Relaxed structures from a DFT study of P on O's site in ZrO2 (P42/nmc)

They can include metastable forms and reference structures, such as a clean host or a free molecule. Learned potentials proposed many of the starting structures, and made any amorphous part.

A periodic cell (O39PZr20, charge +7), relaxed in DD-RSH-CAM with forces of up to 0.15 eV/Å left:
60
Lattice="3.6008 7.2017 -5.2272 3.6008 7.2017 5.2272 7.2017 -3.6008 -5.2272" pbc="T T T"
O 9.947 3.28 -8.335
O 9.945 5.722 -8.317
O 7.894 4.524 -7.48
Zr 6.129 4.558 -6.504
Zr 9.702 4.524 -6.344
O 9.828 2.651 -5.523
O 10.125 6.401 -5.519
O 6.834 -1.439 -5.393
O 6.282 2.787 -5.355
O 6.259 6.322 -5.285
O 7.985 0.958 -5.089
O 11.921 8.274 -5.062
O 8.137 8.173 -5.02
O 8.249 4.61 -4.87
P 6.563 -2.689 -4.27
Zr 11.761 6.235 -4.051
Zr 8.232 -0.621 -3.865
Zr 4.49 2.653 -3.938
Zr 7.97 2.769 -3.927
Zr 4.654 6.066 -3.905
O 4.57 8.121 -3.856
Zr 8.014 6.438 -3.804
Zr 8.031 9.921 -3.835
Zr 11.542 9.86 -3.765
O 9.825 2.685 -2.852
O 9.907 6.408 -2.837
O 2.809 2.586 -2.698
O 6.194 2.745 -2.709
O 9.813 9.82 -2.7
O 6.235 6.384 -2.608
O 6.28 9.925 -2.642
O 8.064 11.709 -2.47
O 7.999 0.879 -2.431
O 4.375 4.598 -2.448
O 7.967 4.557 -2.363
O 8.088 8.097 -2.374
O 11.806 8.224 -2.443
O 4.65 0.66 -2.338
Zr 9.903 4.54 -1.793
Zr 2.875 0.886 -1.362
Zr 6.132 4.511 -1.354
Zr 9.959 8.22 -1.366
Zr 6.285 11.568 -1.337
Zr 2.66 4.351 -1.195
Zr 6.388 1.086 -1.122
Zr 6.507 7.96 -1.078
O 10.48 3.302 -0.189
O 2.582 2.626 -0.078
O 4.517 7.983 -0.108
O 6.313 9.796 -0.092
O 6.424 2.852 -0.048
O 6.402 6.131 -0.002
O 7.958 11.637 0.133
O 4.401 4.435 0.158
O 8.201 7.978 0.228
O 8.572 4.494 0.518
Zr 4.408 6.279 1.223
Zr 7.89 6.265 1.534
O 4.484 8.158 2.493
O 6.163 6.386 2.557

A periodic cell (O39PZr20, charge +5), relaxed in DD-RSH-CAM with forces of up to 0.27 eV/Å left:
60
Lattice="3.6008 7.2017 -5.2272 3.6008 7.2017 5.2272 7.2017 -3.6008 -5.2272" pbc="T T T"
O 9.823 2.779 -8.104
O 7.96 4.559 -7.571
Zr 9.899 4.487 -6.514
Zr 6.24 4.668 -6.442
O 10.096 6.355 -5.693
O 13.89 9.999 -5.721
O 6.924 -1.408 -5.567
O 9.807 2.695 -5.543
O 6.3 2.773 -5.445
O 6.109 6.545 -5.358
O 8.009 0.938 -4.983
O 4.485 4.459 -4.972
O 8.061 4.643 -5.002
O 8.239 8.188 -4.987
O 11.829 8.174 -4.964
P 6.524 -2.408 -4.408
Zr 4.501 2.658 -3.974
Zr 7.953 2.806 -4.023
Zr 11.742 6.232 -3.997
Zr 4.441 6.246 -3.874
Zr 8.001 6.411 -3.878
Zr 8.141 9.937 -3.876
Zr 8.37 -0.627 -3.746
Zr 11.588 9.799 -3.74
O 6.312 -1.302 -3.264
O 9.829 2.685 -3.037
O 9.864 6.208 -3.005
O 2.771 2.657 -2.807
O 6.207 2.681 -2.774
O 6.252 6.267 -2.779
O 9.837 9.78 -2.728
O 6.454 9.979 -2.723
O 7.96 4.445 -2.436
O 4.386 4.588 -2.411
O 11.668 8.068 -2.378
O 4.598 8.173 -2.379
O 8.148 11.761 -2.398
O 4.595 0.701 -2.349
O 8.097 0.835 -2.343
O 8.077 8.003 -2.336
Zr 9.869 4.358 -1.848
Zr 2.789 0.96 -1.434
Zr 6.139 4.516 -1.435
Zr 2.616 4.461 -1.271
Zr 6.274 8.037 -1.287
Zr 9.872 8.199 -1.304
Zr 6.396 11.689 -1.227
Zr 6.385 1.074 -1.145
O 6.335 9.819 -0.176
O 2.544 2.606 -0.121
O 6.469 2.885 -0.1
O 6.385 6.171 -0.121
O 4.389 4.441 0.178
O 4.492 8.008 0.183
O 8.308 7.99 0.263
O 8.631 4.512 0.395
Zr 4.459 6.227 1.244
Zr 7.848 6.358 1.448
O 6.188 6.373 2.486
O 4.557 8.136 2.727

A periodic cell (O39PZr20, net moment 1 μB), relaxed in DD-RSH-CAM with forces of up to 0.24 eV/Å left:
60
Lattice="3.6008 7.2017 -5.2272 3.6008 7.2017 5.2272 7.2017 -3.6008 -5.2272" pbc="T T T"
O 9.675 2.565 -7.992
O 8.048 4.448 -7.66
Zr 6.332 4.423 -6.536
Zr 9.809 4.479 -6.515
O 6.765 6.228 -5.81
O 6.318 2.624 -5.555
O 10.024 2.728 -5.438
O 9.944 6.221 -5.431
O 13.471 9.862 -5.42
O 8.157 4.416 -4.977
O 4.555 4.477 -5.011
O 8.249 8.1 -4.982
O 8.268 0.979 -4.86
P 4.905 8.081 -4.806
O 11.624 8.07 -4.833
Zr 4.533 2.63 -3.988
Zr 7.98 6.29 -4.006
Zr 8.03 9.925 -4.017
Zr 11.593 9.949 -3.994
Zr 8.111 2.77 -3.841
Zr 11.613 6.281 -3.818
Zr 7.924 -0.601 -3.741
Zr 4.216 5.994 -3.741
O 6.21 6.062 -3.058
O 2.72 2.542 -3.044
O 6.293 2.89 -2.979
O 6.259 10.059 -2.962
O 9.855 9.777 -2.927
O 6.221 -0.941 -2.759
O 9.918 2.712 -2.82
O 9.775 6.266 -2.846
O 4.705 0.985 -2.463
O 7.94 8.058 -2.442
O 8.167 11.77 -2.352
O 4.382 4.46 -2.31
O 8.102 4.457 -2.348
O 8.06 0.967 -2.233
O 11.639 7.832 -2.187
O 4.422 7.954 -2.199
Zr 2.864 0.922 -1.554
Zr 6.236 4.509 -1.392
Zr 9.734 8.061 -1.424
Zr 9.818 4.514 -1.31
Zr 6.213 8.129 -1.283
Zr 6.382 11.715 -1.339
Zr 2.603 4.536 -1.218
Zr 6.301 0.839 -1.145
O 3.115 2.765 -0.483
O 6.398 6.31 -0.421
O 6.367 9.94 -0.379
O 6.375 2.726 -0.323
O 9.939 6.348 -0.198
O 8.149 4.524 0.224
O 8.106 8.088 0.174
O 4.664 4.565 0.311
O 4.626 8.12 0.369
Zr 8.109 6.31 1.229
Zr 4.483 6.324 1.303
O 6.341 6.496 2.167
O 4.458 8.151 2.995

A periodic cell (O39PZr20, charge +7), relaxed in r2SCAN with forces of up to 0.49 eV/Å left:
60
Lattice="3.6008 7.2017 -5.2272 3.6008 7.2017 5.2272 7.2017 -3.6008 -5.2272" pbc="T T T"
O 9.96 3.259 -8.32
O 9.958 5.741 -8.307
O 7.903 4.517 -7.51
Zr 6.136 4.553 -6.502
Zr 9.72 4.525 -6.36
O 9.825 2.644 -5.504
O 10.115 6.411 -5.507
O 6.859 -1.43 -5.409
O 6.276 2.779 -5.33
O 6.272 6.318 -5.274
O 7.984 0.952 -5.099
O 11.923 8.296 -5.073
O 8.135 8.176 -5.046
O 8.233 4.608 -4.898
P 6.588 -2.69 -4.296
Zr 11.758 6.252 -4.05
Zr 4.49 2.638 -3.927
Zr 7.964 2.767 -3.93
Zr 4.659 6.045 -3.897
Zr 8.236 -0.611 -3.84
Zr 8.004 6.435 -3.824
O 4.603 8.116 -3.845
Zr 8.03 9.919 -3.828
Zr 11.54 9.871 -3.746
O 9.825 2.671 -2.835
O 9.9 6.418 -2.832
O 2.798 2.583 -2.671
O 6.192 2.743 -2.679
O 9.811 9.825 -2.661
O 6.223 6.383 -2.587
O 6.274 9.916 -2.597
O 4.365 4.566 -2.458
O 11.803 8.196 -2.462
O 8.071 11.72 -2.5
O 4.657 0.675 -2.36
O 7.998 0.911 -2.434
O 7.956 4.561 -2.394
O 8.075 8.104 -2.408
Zr 9.891 4.541 -1.807
Zr 2.861 0.886 -1.353
Zr 9.947 8.183 -1.352
Zr 6.122 4.509 -1.341
Zr 6.295 11.614 -1.325
Zr 2.648 4.332 -1.196
Zr 6.382 1.11 -1.117
Zr 6.495 7.978 -1.09
O 10.501 3.287 -0.205
O 4.512 7.993 -0.14
O 6.314 9.811 -0.068
O 2.589 2.618 -0.046
O 6.409 2.868 -0.012
O 6.388 6.134 0.01
O 4.399 4.431 0.137
O 7.96 11.631 0.119
O 8.225 7.963 0.203
O 8.582 4.494 0.475
Zr 4.411 6.275 1.218
Zr 7.889 6.267 1.53
O 4.484 8.153 2.476
O 6.16 6.381 2.579

A periodic cell (O39PZr20, atomic moments summing to 0.6 μB), relaxed in r2SCAN:
60
Lattice="3.6008 7.2017 -5.2272 3.6008 7.2017 5.2272 7.2017 -3.6008 -5.2272" pbc="T T T"
O 9.952 2.578 -8.163
O 8.248 4.546 -7.687
Zr 6.455 4.538 -6.644
Zr 9.985 4.47 -6.526
O 9.843 2.661 -5.579
O 9.814 6.288 -5.626
O 6.275 2.777 -5.522
O 6.255 6.257 -5.404
O 8.101 4.513 -5.074
O 8.036 0.91 -5.034
O 8.067 8.08 -5.024
O 4.345 4.437 -4.882
O 11.549 8.04 -4.942
Zr 8.069 2.761 -3.987
Zr 8.099 6.293 -3.993
Zr 8.208 9.852 -3.989
Zr 11.773 9.883 -4.003
Zr 4.492 2.643 -3.85
Zr 11.722 6.279 -3.924
Zr 4.682 6.034 -3.752
Zr 8.392 -0.614 -3.744
O 6.398 -0.683 -3.037
O 9.88 2.849 -3.026
O 9.868 6.121 -3.041
O 6.305 2.522 -2.948
O 9.945 10.021 -2.894
O 2.684 2.686 -2.799
O 6.379 6.345 -2.732
O 6.528 10.017 -2.735
O 7.895 4.426 -2.492
O 8.159 8.137 -2.454
O 4.501 0.924 -2.371
O 11.649 8.057 -2.381
O 8.219 0.965 -2.33
O 4.542 4.421 -2.255
O 4.583 8.25 -2.24
O 8.158 11.956 -2.215
Zr 9.73 4.484 -1.539
Zr 6.364 0.891 -1.38
Zr 2.778 0.885 -1.308
Zr 2.629 4.487 -1.334
Zr 6.399 8.123 -1.288
Zr 9.879 8.178 -1.308
Zr 6.302 4.561 -1.156
Zr 6.396 11.674 -1.216
O 9.439 6.37 -0.569
O 9.501 2.648 -0.462
O 6.242 2.678 -0.295
O 2.737 2.736 -0.171
O 6.262 6.377 -0.183
O 6.188 9.879 -0.191
O 7.968 4.502 0.229
O 8.051 8.187 0.231
O 4.383 8.082 0.336
P 0.5 0.932 0.39
O 4.559 4.527 0.365
Zr 8.217 6.315 1.231
Zr 4.582 6.317 1.399
O 6.417 6.336 2.4
O 4.535 8.061 2.973
